DFT results

W₃RhP₂ (Imm2) / r2SCAN+rVV10 / ρ: 13.56 g/cm³ / formation energy ΔEcp relative to the most competing phases: 123 meV/atom / E_coh: 6.66 eV per atom / N(EF): 0.37 per eV per atom
Ga₂NbO₅ (P2₁/m) / r²SCAN / enthalpy of formation: -2.11 eV per atom
BaB₅O₄ (Pmn2₁) / HSE06 / HSE06 bulk modulus: 148 GPa / G_HSE06: 102 GPa / Young's modulus E from the HSE06 hybrid functional: 249 GPa
MgScGaHfO₆ (R3), without spin polarization / r²SCAN / enthalpy of formation: -3.16 eV per atom
Mg₂MnNi₃ (R3̄m) / r²SCAN / ρ: 5.66 g/cm³ / formation energy ΔEcp relative to the most competing phases: 31 meV/atom / E_coh: 3.60 eV per atom / N(EF): 0.47 per eV per atom
Mn2Au3 (I4/mmm) / r2SCAN+rVV10 / ρ: 14.21 g/cm³ / E_coh: 3.99 eV per atom / N(EF): 0.264 per eV per atom
NbCrPt₅ (Immm) / r²SCAN / enthalpy of formation: -0.56 eV per atom
VW (310) surface (Pm3̄m) / r²SCAN / specific surface energy: 3.49 J/m^2
D1a WNi₄ (231) surface, without spin polarization / r²SCAN / workfunction: 4.84 eV
ZnInMoO4 (Imma), start: HSE06 / G0W0@HSE06 / HSE06+G0W0 band gap: 2.23 eV / minimum spin-conserving direct band gap (HSE06+G0W0): 2.46 eV / energy separation between spin-up and spin-down conduction band minima from one-shot GW on HSE06: 0.00 eV / VBM spin splitting (G0W0, HSE06 starting point): 0.00 eV
La₄Ti₂O₉ (P2/c) / r2SCAN+U / altermagnetic (AM) stabilisation energy ΔE = min(E_non-AM) − min(EAM): -6.2 meV per magnetic atom
GaTiSbO₆ (Pbcn) / r2SCAN+rVV10 / cell volume per atom: 10.4 Å³ per atom
LaNbO₄ (P2₁/c) / r2SCANh / cell volume per atom: 13.7 Å³ per atom [expt.: LaNbO4 (C2/c): volume = 13.95 Å³/atom (diffraction)]
TbTiTaN₄ (Pnma) / r²SCAN / enthalpy of formation: -1.61 eV per atom
wurtzite HgTe (P6₃mc) / r2SCAN+rVV10 / enthalpy of formation: -0.15 eV per atom [expt.: HgTe (F-43m): formation enthalpy = -33.9 kJ/mol (298 K)]
Ni₂Pd₂Au (I4/mmm) / r²SCAN / largest atom-resolved magnetic moment: 0.90 μ_B / net magnetization: 0.34 T / modulus of the electron spin polarization P(EF): 47 % / energy advantage of parallel spin alignment over the best alternative arrangement: 5 meV per magnetic atom
La₂Re₃O₉ (Imma) / HSE06 / cell volume per atom: 13.1 Å³ per atom
ZrNb₅C₅ (010) surface (C2/m) / r²SCAN / workfunction: 3.59 eV
Sr₂TeO₅ (P2₁2₁2₁) / r²SCAN / ρ: 5.67 g/cm³ / formation energy ΔEcp relative to the most competing phases: 3 meV/atom / E_coh: 4.84 eV per atom
Al₂HfSe₅ (P2₁/m) / r2SCAN+rVV10 / ρ: 5.43 g/cm³ / formation energy ΔEcp relative to the most competing phases: 24 meV/atom / E_coh: 4.64 eV per atom
Ga₃ZrO₆ (Pc) / r²SCAN / calculated band gap Eg: 2.63 eV
Co₆B (Cmcm) / r²SCAN / cell volume per atom: 10.0 Å³ per atom
ThC (C2/m) / the RPA on the volume (on r2SCAN's orbitals) / V_RPA: 18.87 Å³ per atom [expt.: ThC (Fm-3m): volume = 24.46 Å³/atom (diffraction)]
LaTiSbS₆ (Pmc2₁) / r2SCAN+rVV10 / ρ: 4.20 g/cm³ / formation energy ΔEcp relative to the most competing phases: 112 meV/atom / E_coh: 4.59 eV per atom